Simulation summary

## AgInW₂O₈ in P2/c, -2.4% biaxial strain parallel to (001)
PBE0@PBE results
calculated smallest direct gap: 4.524 eV
expt.: AgInW2O8 (P2/c): band gap 3.12 eV (nanostructure, UV-vis diffuse reflectance)

## TlO4Cl in F-43m, +1.5% biaxial strain in the (110) plane
HSE06@PBE results
calculated smallest direct gap: 6.180 eV

## TlSbO3 in R-3, on the lattice of BiSbO3
DFT (PBEsol) results
calculated smallest direct gap: 0.627 eV

## ordered Ge₀.₂₅Si₀.₇₅O₂ in C2/m, -1% uniaxial deformation along [001]
r2SCAN meta-GGA results
calculated smallest direct gap: 5.021 eV

## Hf₂ZrS₃Se₃, two-dimensional structure
HSE06@PBE results
calculated smallest direct gap: 1.680 eV

## CaTiO3 in P4mm
DFT (PBE) results
calculated smallest direct gap: 2.891 eV
expt.: CaTiO3 (orthorhombic perovskite, Pnma): smallest direct gap 3.5 eV (Gamma-Gamma, approximate)

## ordered RuGe₀.₇₅Si₀.₂₅ in R3, -1% biaxial strain parallel to (112̄0)
optB88-vdW results
remark: doubtful: the gap is so narrow that the bands may be crossed or inverted
calculated smallest direct gap: 0.238 eV

## ZnIn2Se4 in I-4, +2% biaxial strain in the (001) plane
PW91 results
calculated smallest direct gap: 0.940 eV
expt.: unstrained ZnIn2Se4 (thiogallate, I-4): smallest direct gap 1.82 eV (300 K, optical)